First-principles data

Calculations on SrNbO2 [P-1] with r²SCAN yield a volume of 16.0 Å³ per atom.

Calculations on the (110) surface of Cu3ZnTe4 [I-42m] with r2SCAN+rVV10 yield a surface energy of 0.46 J/m².

With r²SCAN, we obtain for MnRu2Ga2Ge [P4mm] a bulk modulus of 152 GPa.

Calculations on CuMg3SbF5 [P2_1] with r2SCAN+rVV10 yield a density of 4.49 g/cm³, an energy above competing phases of 68 meV/atom, a cohesive energy of 4.57 eV/atom and a states at Fermi level of 0.07 per eV per atom.

With r2SCAN+U, we obtain for TiTcO4 [P2/c] a bulk modulus of 232 GPa.

With PET-MAD, harmonic, on a structure that the potential relaxed and DFT didn't, we obtain for RhNbF8 [P-1] a lowest optical phonon at Γ (negative if imaginary) by a learned potential of 11 cm⁻¹, a highest phonon at Γ without the LO shift by a learned potential of 740 cm⁻¹, a lowest phonon among the waves that double the cell (negative if imaginary) by a learned potential of 6 cm⁻¹ and a top of the phonon spectrum by a learned potential of 751 cm⁻¹.

With r²SCAN, we obtain for Sc2Mn5 [C2] a largest atomic moment of 4.13 μB, a magnetisation of 0.00 T, a size of the spin polarisation at Fermi level of 0.00 % and a lead of parallel spins over the best other order of -252 meV per magnetic atom.

Calculations on BaHgGe2O6 [P-31m] with r²SCAN yield a volume of 14.7 Å³ per atom.

Calculations on Cd2Sb2O7 [Fd-3m] with G0W0 from r2SCAN, before the exciton yield a calculated band gap by G0W0, before the exciton of 2.62 eV.

Calculations on Rb2GeF6 [Immm] with r²SCAN yield a net magnetic moment of 0.00 μB per atom.

Calculations on CmPS3 [P2_1/m] with r2SCAN+rVV10 yield a formation energy of -1.26 eV per atom.

With r²SCAN, we obtain for the (010) face of Ta12Mn12C5 [Imm2] a surface energy of 2.77 J/m².

Calculations on Sc2MoN4 [Fd-3m] with r²SCAN yield a density of 4.73 g/cm³, an energy above competing phases of 120 meV/atom and a cohesive energy of 6.01 eV/atom.

Calculations on HfVO3 [R3c] with r2SCAN+U yield a shear modulus of 77 GPa and a Young's modulus of 203 GPa.

Calculations on the (110) face of PtHg [C2/m] with r²SCAN yield a work function of 4.61 eV.

Calculations on AgMnSbO4F2 [Immm] with r2SCAN+U+rVV10 yield a largest atomic moment of 4.22 μB, a magnetisation of 0.00 T and a lead of parallel spins over the best other order of -18 meV per magnetic atom.

Calculations on CuVF4 [P-1] with r2SCAN+U yield a formation energy of -2.54 eV per atom.

With r²SCAN, we obtain for the (100) surface of Sr2Pb2MnFeTaWO12 [Cc] a surface energy of 0.85 J/m².

With r2SCAN+rVV10, we obtain for LaS2 [P4/nmm] (spin polarization neglected) a density of 5.00 g/cm³, a cohesive energy of 5.54 eV/atom and a states at Fermi level of 0.162 per eV per atom. As measured, LaS2 (phase not stated) has a cohesive energy of 377.81 kcal/mol. As measured, LaS2 (tetragonal) has a density of 4.9 g/cm³.

With r²SCAN, we obtain for TiCu3Au2 [P4/mmm] a formation energy of -0.17 eV per atom.

Calculations on the (10-14) face of Pb2PoS [R-3m] with r2SCAN+rVV10 yield an ionization potential of 4.59 eV.

With r2SCAN+DMFT at 600 K, paramagnetic, we obtain for BaVO3 [R-3m] (double counting: following, bands: r2scan, kelvin: 600) a paramagnet's gap by DMFT of 0.0 eV.

Calculations on YZn2 [Imma] with r²SCAN yield a formation energy of -0.45 eV per atom. Experiment gives it a formation enthalpy of -143.8 kJ/mol (powder, 298 K, zinc vapour pressure by dew point).

Calculations on Mg5SiP2 [C2/m] with r2SCAN+rVV10 yield a density of 2.04 g/cm³, an energy above competing phases of 39 meV/atom and a cohesive energy of 3.17 eV/atom.

With r²SCAN, we obtain for GaNbO3 [P-1] a volume of 13.7 Å³ per atom.

Calculations on Na11BiSn4O16 [P2] with r2SCAN+rVV10 yield a density of 5.10 g/cm³ and an energy above competing phases of 38 meV/atom.

Calculations on In2Si [C2/m] with r²SCAN yield a formation energy of 0.02 eV per atom.

Calculations on MnCoIr2 [P4/mmm] with r²SCAN yield a formation energy of -0.23 eV per atom.

Calculations on Co7Ge2 [C2/m] with r²SCAN yield a formation energy of 0.03 eV per atom.

Calculations on Mn2Te2Se [C2/m] with r2SCAN+rVV10 yield a calculated band gap of 0.00 eV.

With r²SCAN, we obtain for Ge3SiTe5 [P21/c] a formation energy of -0.07 eV per atom.

With HSE06, we obtain for NaCaBiO4 [Pnma] a net magnetic moment of 0.00 μB per atom.